First-principles data

Within LDA, AlFePdRh (Pmmm) (remark: not the ground state; doubtful: it includes the strain energy of another functional's geometry) is found to have a formation energy of -0.4 eV/atom.
Within PBE, Cu4In (P-6m2) (remark: doubtful: it includes the strain energy of another functional's geometry) is found to have a formation energy of 0.2 eV/atom.
MoO6Te (P4/mmm) was studied in PBE, where its formation energy equals -1.3 eV/atom.
Within PBEsol, barium metaniobate (P4/mmm) is found to have a formation energy of -2.9 eV/atom.
Li6S2HCl (C2) was studied in optB88-vdW (remark: doubtful: it includes the strain energy of another functional's geometry), where its formation energy equals -1.3 eV/atom.
Within optB86b-vdW, C2Mo3N2Nb (P3m1) (remark: doubtful: it includes the strain energy of another functional's geometry) is found to have a formation energy of -0.5 eV/atom.
Ba4CoO8Ru (Cmmm) was studied in PBE+U, where its formation energy equals -2.5 eV/atom.
Within PBE+D3(BJ), Sb2Te3 (R-3m) is found to have a formation energy of -0.1 eV/atom. Experiment gives it a formation enthalpy of -56.5 kJ/mol, or -0.117 eV/atom (rhombohedral, 298 K).
Within PBE+D3(BJ), ordered Zr0.5Ti0.5O2 (P-3m1) is found to have a formation energy of -3.0 eV/atom. Measurements on ZrTiO4 (alloy, Pbcn) find a formation enthalpy of -2024 kJ/mol, or -3.496 eV/atom (298.15 K, oxide-melt solution calorimetry).
Within optB88-vdW, In2PbSnSr2 (P3m1) (remark: doubtful: it includes the strain energy of another functional's geometry) is found to have a formation energy of -0.5 eV/atom.
AgBr2Mn (R3m) was studied in PBEsol, where its formation energy equals -0.1 eV/atom.
Within SevenNet-l3i5 (machine-learned potential), ordered Na0.5Li0.5NbO3 (R3) is found to have a formation energy of -2.4 eV/atom.
Within PET-OMAD-S (machine-learned potential), CdHg4Sr2Tl (R-3m) is found to have a formation energy of -0.4 eV/atom.
lithium aluminum oxide (R3m) was studied in optB88-vdW, where its formation energy equals -3.0 eV/atom. Measurements on LiAlO2 (P41212) find a formation enthalpy of -1190 kJ/mol (298 K, Kubaschewski's thermochemical tables).
zirconium(IV) sulfide (P-3m1) was studied in LDA, where its formation energy equals -1.8 eV/atom. Experimentally, it has a formation enthalpy of -577.4 kJ/mol (hexagonal, 298 K).
Within SCAN, Co2NiSi6 (Immm) (remark: doubtful: it includes the strain energy of another functional's geometry) is found to have a formation energy of -0.4 eV/atom.
As5Ga3In4P2 (R3m) was studied in MACE-MPA-0 (machine-learned potential), where its formation energy equals -0.2 eV/atom.
A 2D sheet of S2TaTe2W was studied in PBE (remark: doubtful: it includes the strain energy of another functional's geometry), where its formation energy equals -0.5 eV/atom.
Au2In6Pb (P-3m1) was studied in PBEsol, where its formation energy equals -0.1 eV/atom.
Bi2S (P-3m1) was studied in vdW-DF-cx, where its formation energy equals -0.3 eV/atom.
CuMgO2 (P-6m2) was studied in LDA, where its formation energy equals -1.7 eV/atom.
AgI3KNa (Pmm2) was studied in PET-MAD-S 1.6 (machine-learned potential), where its formation energy equals -1.2 eV/atom.
Within r2SCAN+D3(BJ), GaHgSSe (R3m) is found to have a formation energy of -0.2 eV/atom.
Within PBEsol, Fe2Pd3Pt2 (I4/mmm) (remark: doubtful: it includes the strain energy of another functional's geometry) is found to have a formation energy of -0.1 eV/atom.